First-principles data

Si substituting for Ga (site 7 of 7) in Ga7P4As3 in Cm (1 in 14) was studied in PET-MAD-S 1.6 (machine-learned potential), where its ΔE_sub equals 0.8 eV.
Within HSE06 hybrid DFT, the (100) surface of SrMgTiPt2 in I-4m2 (8.5 Å film) is found to have an electronic DOS in a window of about ±0.2 eV centered on the Fermi energy of 0.674 states/eV per atom.
Y3ScAg2 in P4/mmm was studied in rMS-RPBEl (remark: doubtful: it includes the strain energy of another functional's geometry), where its formation energy from the elements equals -0.2 eV/atom.
Within PET-OMat-S (machine-learned potential), yttrium-site cerium (Ce_{Y}) in 2H-YCuO₂ (1 of 8 replaced) is found to have a ΔE_sub of 0.4 eV.
Ti₃RhIr₈ in P2/m was studied in HSE06 hybrid DFT, where its electronic DOS in a window of about ±0.4 eV centered on the Fermi energy equals 0.549 states/eV per atom.
Within HSE06 hybrid DFT, indium-site aluminum (Al_{In}) in SrMg₅In₂ in Immm (1 of 6 replaced) is found to have an electronic DOS in a window of about ±0.4 eV centered on the Fermi energy of 0.328 states/eV per atom.
Vanadium-site molybdenum (Mo_{V}) (site 2 of 3) in Ba₅V₅O₁₄ in P3̄m1 (1 of 5 replaced) was studied in r2SCAN+rVV10, where its electronic DOS in a window of about ±0.4 eV centered on the Fermi energy equals 0.305 states/eV per atom, its spin polarization near EF equals 90.54 %, its total spin moment ms of the cell equals 6 μ_B and its highest spin magnetic moment among all atomic sites equals 1.785 μ_B.
Within GGA-PBEsol, phosphorus-site germanium (Ge_{P}) (site 1 of 3) in Ga₂Al₆N₅P₃ in Cm (1 of 9 replaced) is found to have an electronic DOS in a window of about ±0.4 eV centered on the Fermi energy of 0.135 states/eV per atom.
A neutral lanthanum monovacancy (V_{La}) in MgLaCu₂Ga₂ in C2/m (supercell size: 24 atoms) was studied in DFT-LDA, where its electronic DOS in a window of about ±0.4 eV centered on the Fermi energy equals 0.494 states/eV per atom.
Within r2SCAN meta-GGA, a (001)-oriented surface of TiPd₄Ni₃Ge₄ in P4̄2m (12.8-Å-thick slab) (remark: doubtful) is found to have a work function Φ of 4.6 eV.
Within BEEF-vdW, WHfTe₂S₂ in Cm (remark: doubtful: the cell and its end members may not have kept one structure) is found to have a mixing enthalpy with respect to Cm WHfTe₄ and Cm WHfS₄ of -8.093 meV per atom.
Within PET-OMat-S (machine-learned potential), ZrTa₂WC₄ in C2/m is found to have a formation energy from the elements of -0.5 eV/atom.
Within GGA-PBEsol, the (11-20) surface of CsTlTe in P3m1 (14.9 Å film) is found to have a surface energy of 0.1 J/m2.
Iridium-site antimony (Sb_{Ir}) in Ba₄IrO₆ in R3̄c (1 of 4 replaced) was studied in SOGGA11, where its total spin moment ms of the cell equals 2 μ_B and its highest spin magnetic moment among all atomic sites equals 0.748 μ_B.
Within r2SCAN meta-GGA, Mg4Au3Cu in R-3m is found to have an a-axis lattice constant of 4.570 Å and a lattice constant c of 22.50 Å.
LiOsF₆ in R3̄ was studied in SevenNet-0 (machine-learned potential), where its V/N equals 14 Å³/atom.
Within HSE06 hybrid DFT, CoMoAs₂ in P6₃/mmc is found to have an electronic DOS in a window of about ±0.2 eV centered on the Fermi energy of 0.403 states/eV per atom.
The (100) surface of Sr2IrO3 in Immm (5.5 Å film) was studied in HSEsol (remark: doubtful: it includes the strain energy of another functional's geometry), where its surface energy equals 1.5 J/m2.
Within r2SCAN meta-GGA, a (112̄0)-oriented surface of CaLa₂ZrO₆ in R3̄ (6.0-Å-thick slab) is found to have an E_vac − E_VBM of 5.4 eV.
Within HISS, rubidium-site strontium (Sr_{Rb}) in RbEuAsS₃ in P2₁/c (1 of 4 replaced) (remark: doubtful) is found to have a theoretical largest spacing between adjacent energy levels near the Fermi level of 1.551 eV. As measured, undoped RbEuAsS3 (P21/c) has a band gap of 2.0 eV.
Neutral antisite indium on the tungsten sublattice (In_{W}) in WInO₄ in Cmmm (supercell size: 24 atoms) was studied in HSE06 hybrid DFT (remark: doubtful: the average over energy may be far from the value at the Fermi level itself, and can even change the other way), where its electronic DOS in a window of about ±0.4 eV centered on the Fermi energy equals 0.118 states/eV per atom.
Within r2SCAN meta-GGA, a (110)-oriented surface of vacancy-ordered double perovskite rubidium hexabromopalladate(IV) (14.6-Å-thick slab) is found to have an E_vac − E_VBM of 6.7 eV.
Neutral antisite niobium on the zirconium sublattice (Nb_{Zr}) (next to 6 N) in Zr₄NbCN₄ in R3̄m (supercell size: 30 atoms) was studied in r2SCAN meta-GGA, where its mean outward NN displacement Δr around the defect equals 0.048 Å and its maximum change in position of a host atom equals 0.206 Å.
WCo2Ni in I4/mmm was studied in DFT-LDA, where its electronic DOS in a window of about ±0.2 eV centered on the Fermi energy equals 1.188 states/eV per atom and its avg. Fermi velocity vF equals 2.197 10⁵ m/s.